According to PBEsol, scheelite-type KTcO4 (I41/a, #88) has a cell length a of 5.654 angstrom, a c-axis length of 12.59 angstrom, a density ρ of 3.316 g/cm³, a ⟨d_NN⟩ of 1.890 angstrom, a minimum first-shell distance around O of 1.713 angstrom and a maximum first-shell bond length around oxygen of 1.713 angstrom. Measurements on it find a = 5.63, c = 12.867 Å.
According to HSE06+D3, monoclinic C8H4N2S2 (P21/c, #14) (at 6 GPa) has a cell length a of 3.473 angstrom, a lattice parameter b of 15.72 angstrom, a c-axis length of 6.365 angstrom, a density ρ of 2.114 g/cm³, a ⟨d_NN⟩ of 1.257 angstrom and a minimum first-shell distance around H of 1.077 angstrom.
According to r2SCAN, orthorhombic Ba3Sn5 intermetallic (Cmcm, #63) has a cell length a of 11.11 angstrom, a lattice parameter b of 9.127 angstrom, a c-axis length of 11.22 angstrom, a density ρ of 5.871 g/cm³, a ⟨d_NN⟩ of 3.215 angstrom and a minimum first-shell distance around Ba of 3.515 angstrom. In the lab, it shows a = 10.995, b = 8.987, c = 11.176 Å (on the paper's own axes).
According to r2SCAN, rhombohedral tantalum ruthenium oxide (TaRu3O8) (R-3, #148) has a cell length a of 6.909 angstrom, a c-axis length of 8.541 angstrom, a density ρ of 8.636 g/cm³ and a ⟨d_NN⟩ of 2.002 angstrom.
At the r2SCAN level, antiperovskite Y3SnC shows a cell length a of 4.887 angstrom, a density ρ of 5.656 g/cm³ and a ⟨d_NN⟩ of 2.646 angstrom.
According to PBEsol, La2Rh4Si4ON (P4/mmm) has a cell length a of 4.016 angstrom, a c-axis length of 11.68 angstrom, a density ρ of 7.331 g/cm³ and a ⟨d_NN⟩ of 2.112 angstrom.
At the r2SCAN level, Ca2Ag5Al2 (P4/mmm) shows a cell length a of 4.608 angstrom, a c-axis length of 8.797 angstrom, a density ρ of 5.987 g/cm³ and a ⟨d_NN⟩ of 2.759 angstrom.
At the HSE06 level, triclinic Ge2Bi2Te5 (P1, #1) shows a cell length a of 6.227 angstrom, a lattice parameter b of 7.519 angstrom, a c-axis length of 7.548 angstrom, a density ρ of 6.663 g/cm³ and a ⟨d_NN⟩ of 2.821 angstrom. Measurements on Ge2Bi2Te5 (trigonal, P-3m1) find a density of 7.244 g/cm³ (calculated from lattice parameters).